- orthorhombic Ho6TlGa2 (100) surface [Immm, orthorhombic]: DFT (r2SCAN) surface energy 1.3 J/m2
- Ba2PbB6O12 [R-3]: an estimate of Ce³⁺'s light (r²SCAN+U ΔSCF and a learned potential's force constants) Ce(III) luminescence Stokes shift (est.) 0.35 eV, est. emission FWHM per band (Ce³⁺ doublet, 300 K) 243 meV
- tetragonal Th2Al (211) surface [I4/mcm, tetragonal]: DFT (r2SCAN) electron work function 3.5 eV
- CdAs2 [I4122]: DD-RSH-CAM with spin-orbit coupling theoretical electronic band gap 0.9 eV [measured: band gap = 1.0 eV (approximate value, crystalline)]
- orthorhombic UPt [Cmcm, orthorhombic]: DFT (r2SCAN) specific surface energy of the easiest face in its most favourable termination 1.10 J/m2, work function Φ for the most stable facet and termination 3.62 eV
- A15 V3Sb [Pm-3n]: DFT (r2SCAN) shear elastic modulus 85 GPa, E-modulus 223 GPa
- monoclinic Cu2CdGeTe2S2 [C2, monoclinic]: a search for surface states (r²SCAN) (remark: a narrow gap among heavy atoms, without spin-orbit coupling) theoretical intrusion of empty surface bands into the bulk gap 0.00 eV, theoretical in-gap extent of occupied surface states above the bulk VBM 0.00 eV, theoretical portion of the bandgap spanned by surface states 0.00 eV
- ErInO3 [P63cm]: DFT (r2SCAN) B0 166 GPa
- cubic MgTi3N [Pm-3m, cubic], no spin: DFT (r2SCAN) density 4.14 g cm⁻³, cohesive energy Ec 4.89 eV per atom, N(EF) 0.589 per eV per atom
- AlTi4N3 MAX phase: DFT (r2SCAN) r2SCAN resistivity of a square wire of width 8 nm at 300 K 99.6 μΩ-cm
- monoclinic La6CoIn2 (20-1) surface [C2/m, monoclinic]: DFT (r2SCAN) (remark: on (20−1), with the saddle 0.17 eV below the gas) kinetic barrier to dissociative adsorption of H2 gas with the r2SCAN meta-GGA 0 eV
- CaMgSi [Pnma]: DFT (PBEsol) density 2.30 g cm⁻³, energy above the convex hull of competing phases -70 meV/atom, N(EF) 0.06 per eV per atom
- rhombohedral Al2Te3 [R-3m, rhombohedral]: r²SCAN+D4 volume 27 Å³ per atom
- Ca2GaGeN [P21/m]: r²SCAN+rVV10 particle elongation (Gibbs–Wulff construction) 1.08, flatness of the equilibrium crystal shape 1.118, fraction of the Wulff shape covered by the predominant {hkl} family 25 %, average surface energy γ_avg of the Wulff particle 0.94 J/m2, nanoparticle formation energy (size 5 nm) -0.723 eV per atom, sphericity of the equilibrium crystal shape 0.91
- fergusonite LuNbO4 [C2/c, monoclinic], lithium interstitial (Li_i): the study of a defect (r²SCAN, against HSE06's band edges, with one trapped carrier's self-interaction removed) mid-gap defect formation energy in the most favourable chemical-potential limit -0.04 eV, formation energy of the interstitial with the Fermi level at midgap, referenced to the pure element -1.49 eV
- MgSnAsP [Cc]: DFT (r2SCAN) volume 26 Å³ per atom
- orthorhombic K2Cu2SnTe4 [Fmm2, orthorhombic]: r²SCAN+rVV10 ΔHf -0.6 eV per atom
- ScAsTe [P4/nmm]: hybrid DFT (HSE06) theoretical electronic band gap 0.0 eV
- Sc3ZrO [Cm], (001) surface: r²SCAN+rVV10 surface energy 1.7 J/m2
- coesite (SiO2) [C2/c, monoclinic]: DFT (r2SCAN) ΔHf -3.0 eV per atom [measured: formation enthalpy = -216.4 kcal/mol (coesite)]
- orthorhombic MnFeP2 (110) surface [Pmc21, orthorhombic]: DFT (r2SCAN) adsorption energy E_ads of H at the r2SCAN level 0.70 eV, adsorption energy E_ads of O at the r2SCAN level 0.55 eV, E_ads(H) − E_ads(O) (r2SCAN) 0.15 eV
- IrIn3 [P42/mnm], (111) surface: RPBE energy of adsorption of CO (GGA-RPBE) -1.68 eV, energy of adsorption of COOH (GGA-RPBE) -0.82 eV, RPBE adsorption energy difference (CO minus COOH) -0.86 eV
- Nb5C2 [C2/c]: DFT (r2SCAN) density 7.83 g cm⁻³, energy above the convex hull of competing phases 89 meV/atom, cohesive energy Ec 7.17 eV per atom, N(EF) 0.55 per eV per atom
- Cu2CdSiTeSe3 [Cm]: hybrid DFT (HSE06) theoretical electronic band gap 1.4 eV
- TiO2-II: DFT (r2SCAN) volume 10 Å³ per atom [measured: TiO2 (P42/mnm): volume = 10.39 Å³/atom (diffraction)]
- hexagonal WRu5 (11-20) surface [P-62m, hexagonal]: DFT (r2SCAN) surface energy 3.0 J/m2
- Ag16Sn7WSe16S8 [Pm]: r²SCAN+rVV10 B0 44 GPa
- orthorhombic Na2Ca2(CO3)3 [Amm2, orthorhombic]: an estimate of Ce³⁺'s light (r²SCAN+U ΔSCF and a learned potential's force constants, scaled to measurement) estimated Ce³⁺ 5d→4f emission energy 3.49 eV
- Sr7MgW16O48 [C2/m]: r²SCAN+U B0 104 GPa
- trirutile ZnSb2O6: a learned potential, on slabs that it relaxed and DFT didn't weighted surface energy ⟨γ⟩ from the Wulff construction (slabs optimised with an ML potential, not with DFT) 1.62 J/m2, Wulff area fraction of the main facet family from slabs relaxed with a machine-learning potential but not with DFT 29 %, flatness of the equilibrium crystal shape from slabs relaxed with a machine-learning potential rather than DFT 1, elongation of the Wulff construction from slabs optimized with a machine learning interatomic potential but not with DFT 1.22, Wulff particle sphericity Ψ (surface slabs relaxed by a machine-learning force field, not DFT) 0.945
- trigonal RbInMo2O8 [P-3m1, trigonal]: DFT (r2SCAN) theoretical Eg^dir 4.63 eV
- orthorhombic BiIn2Se4I [Pnma, orthorhombic], hydrogen interstitial (H_i): the study of a defect in DD-RSH-CAM (with r²SCAN+rVV10's lattice and size correction) defect acceptor level above the VBM (DD-RSH-CAM) 2.11 eV, DD-RSH-CAM depth of the defect's deepest level from the nearer band edge 0.35 eV, interstitial H donor level below the CBM (DD-RSH-CAM) 0.35 eV, DD-RSH-CAM defect formation energy of the +1 hydrogen interstitial at the valence band edge (relative to gaseous H2) -0.28 eV